DFT results

r²SCAN+U run on Sr2FeAlO6 (Fm-3m, #225) finished: maximum magnetic moment on an individual atom = 2.70 μ_B, μ0M = 0.00 T, spin polarization ratio at the Fermi energy (absolute value) = 0.0 %, energy advantage of parallel spin alignment over the best alternative arrangement = -5 meV per magnetic atom
r2SCAN run on FeRh4Al3 (Im-3m) finished: maximum magnetic moment on an individual atom = 3.37 μ_B, μ0M = 0.00 T, spin polarization ratio at the Fermi energy (absolute value) = 0.0 %, energy advantage of parallel spin alignment over the best alternative arrangement = -90 meV per magnetic atom
r²SCAN+U run on CeNiF6 (R-3, #148) (remark: the magnetic order is undecided) finished: maximum magnetic moment on an individual atom = 1.75 μ_B, μ0M = 0.19 T, energy advantage of parallel spin alignment over the best alternative arrangement = 0.0 meV per magnetic atom
r2SCAN run on LiEuBr3 (Pnma, #62) (remark: the magnetic order is undecided) finished: maximum magnetic moment on an individual atom = 6.91 μ_B, μ0M = 0.61 T, energy advantage of parallel spin alignment over the best alternative arrangement = 0.0 meV per magnetic atom
r2SCAN run on YMn3O5 (P2_1/m, #11) finished: maximum magnetic moment on an individual atom = 3.96 μ_B, μ0M = 0.00 T, energy advantage of parallel spin alignment over the best alternative arrangement = -58.6 meV per magnetic atom
r2SCAN run on CaAlOsO5 (C2/c, #15) finished: maximum magnetic moment on an individual atom = 1.22 μ_B, μ0M = 0.00 T, energy advantage of parallel spin alignment over the best alternative arrangement = -194 meV per magnetic atom
r2SCAN run on HfNbBe4 (F-43m, #216) finished: maximum magnetic moment on an individual atom = 0.91 μ_B, μ0M = 0.35 T, spin polarization ratio at the Fermi energy (absolute value) = 44 %, energy advantage of parallel spin alignment over the best alternative arrangement = 1 meV per magnetic atom
r2SCAN run on LiMn2N2 (Pc) (remark: the magnetic order is undecided) finished: maximum magnetic moment on an individual atom = 3.45 μ_B, μ0M = 0.00 T
r²SCAN+U run on LiVWCl6 (R3, #146) (remark: the magnetic order is undecided) finished: maximum magnetic moment on an individual atom = 2.53 μ_B, μ0M = 0.36 T, energy advantage of parallel spin alignment over the best alternative arrangement = 0.0 meV per magnetic atom
PBE run on YCr3(BO3)3 (R32, #155) finished: maximum magnetic moment on an individual atom = 2.80 μ_B, μ0M = 0.00 T, energy advantage of parallel spin alignment over the best alternative arrangement = -147 meV per magnetic atom
r2SCAN run on Li2Fe5S8 (I-4m2, #119) finished: maximum magnetic moment on an individual atom = 3.36 μ_B, μ0M = 0.15 T
r2SCAN run on NaCo4S4 (I4/m, #87) finished: maximum magnetic moment on an individual atom = 1.96 μ_B, μ0M = 0.00 T, spin polarization ratio at the Fermi energy (absolute value) = 0.0 %, energy advantage of parallel spin alignment over the best alternative arrangement = -63 meV per magnetic atom
r2SCAN run on CeNiB4 (Cmmm, #65) (remark: the magnetic order is undecided) finished: maximum magnetic moment on an individual atom = 0.22 μ_B, μ0M = 0.11 T, spin polarization ratio at the Fermi energy (absolute value) = 8 %, energy advantage of parallel spin alignment over the best alternative arrangement = 2 meV per magnetic atom
r²SCAN+U run on Li2CoSiO4 (P1, #1) finished: maximum magnetic moment on an individual atom = 2.50 μ_B, μ0M = 0.00 T, energy advantage of parallel spin alignment over the best alternative arrangement = -18 meV per magnetic atom
r2SCAN run on ReF4 (I4/m) finished: maximum magnetic moment on an individual atom = 1.26 μ_B, μ0M = 0.00 T, energy advantage of parallel spin alignment over the best alternative arrangement = -114 meV per magnetic atom
r²SCAN+rVV10 run on Gd2Mn7Bi9 (P-3m1, #164) (remark: the magnetic order is undecided) finished: maximum magnetic moment on an individual atom = 7.09 μ_B, μ0M = 1.05 T, spin polarization ratio at the Fermi energy (absolute value) = 31 %, energy advantage of parallel spin alignment over the best alternative arrangement = 1 meV per magnetic atom
r²SCAN+rVV10 run on CuScMoCl7 (P-1, #2) finished: maximum magnetic moment on an individual atom = 1.62 μ_B, μ0M = 0.00 T, energy advantage of parallel spin alignment over the best alternative arrangement = -215 meV per magnetic atom
r2SCAN run on La2FeGa10 (I4/mmm, #139) finished: maximum magnetic moment on an individual atom = 2.33 μ_B, μ0M = 0.00 T, spin polarization ratio at the Fermi energy (absolute value) = 0.0 %, energy advantage of parallel spin alignment over the best alternative arrangement = -28 meV per magnetic atom
r2SCAN run on Hf2CuAl3 (P6_3/mmc, #194) finished: maximum magnetic moment on an individual atom = 0.35 μ_B, μ0M = 0.14 T, spin polarization ratio at the Fermi energy (absolute value) = 12 %, energy advantage of parallel spin alignment over the best alternative arrangement = 11 meV per magnetic atom
r2SCAN run on CaRe2O6 (Pmc2_1, #26) (remark: the magnetic order is undecided) finished: maximum magnetic moment on an individual atom = 0.17 μ_B, μ0M = 0.00 T, spin polarization ratio at the Fermi energy (absolute value) = 0.0 %, energy advantage of parallel spin alignment over the best alternative arrangement = -1 meV per magnetic atom
r2SCAN run on Ce3Ni13B2 (P6/mmm, #191) finished: maximum magnetic moment on an individual atom = 0.32 μ_B, μ0M = 0.01 T, spin polarization ratio at the Fermi energy (absolute value) = 32 %
r²SCAN+U run on quadruple perovskite SrCu3Fe4O12 (Im-3) finished: maximum magnetic moment on an individual atom = 3.83 μ_B, μ0M = 0.00 T, spin polarization ratio at the Fermi energy (absolute value) = 0.0 %, energy advantage of parallel spin alignment over the best alternative arrangement = -24 meV per magnetic atom
r²SCAN+U run on LiNiF4 (C2) (remark: the magnetic order is undecided) finished: maximum magnetic moment on an individual atom = 1.74 μ_B, μ0M = 0.00 T, energy advantage of parallel spin alignment over the best alternative arrangement = 0.0 meV per magnetic atom
r2SCAN run on FePtSb (F-43m, #216) finished: maximum magnetic moment on an individual atom = 3.48 μ_B, μ0M = 0.00 T, energy advantage of parallel spin alignment over the best alternative arrangement = -197 meV per magnetic atom
r2SCAN run on Mn3Ni8Al5 (Pm-3m, #221) finished: maximum magnetic moment on an individual atom = 3.63 μ_B, μ0M = 0.86 T, spin polarization ratio at the Fermi energy (absolute value) = 45 %, energy advantage of parallel spin alignment over the best alternative arrangement = 59 meV per magnetic atom
r²SCAN+U run on AgCoF5 (C2/c, #15) finished: maximum magnetic moment on an individual atom = 3.06 μ_B, μ0M = 0.00 T, energy advantage of parallel spin alignment over the best alternative arrangement = -26 meV per magnetic atom
PBE run on MnFe2B2 (P4/mbm, #127) finished: maximum magnetic moment on an individual atom = 2.14 μ_B, μ0M = 1.52 T, spin polarization ratio at the Fermi energy (absolute value) = 5 %, energy advantage of parallel spin alignment over the best alternative arrangement = 64 meV per magnetic atom
r²SCAN+U run on Tl4Ni7(PO4)6 (Cm, #8) (remark: the magnetic order is undecided) finished: maximum magnetic moment on an individual atom = 1.73 μ_B, μ0M = 0.23 T, energy advantage of parallel spin alignment over the best alternative arrangement = -2 meV per magnetic atom
r²SCAN+U run on CuMnF4 (P1) finished: maximum magnetic moment on an individual atom = 4.19 μ_B, μ0M = 0.62 T, energy advantage of parallel spin alignment over the best alternative arrangement = -50 meV per magnetic atom
r²SCAN+rVV10 run on K4NiP2 (R-3m, #166) finished: maximum magnetic moment on an individual atom = 1.03 μ_B, μ0M = 0.00 T, energy advantage of parallel spin alignment over the best alternative arrangement = -23 meV per magnetic atom
HSE06 run on BaCoS2 (Cmcm, #63) finished: maximum magnetic moment on an individual atom = 2.46 μ_B, μ0M = 0.00 T, energy advantage of parallel spin alignment over the best alternative arrangement = -109 meV per magnetic atom; vs observed: BaCoS2 (P4/nmm): ordered moment 3 μB (for Co, roughly, by neutron diffraction, on a powder)
r2SCAN run on GeReO4 (C2/m, #12) finished: maximum magnetic moment on an individual atom = 0.83 μ_B, μ0M = 0.00 T, energy advantage of parallel spin alignment over the best alternative arrangement = -165 meV per magnetic atom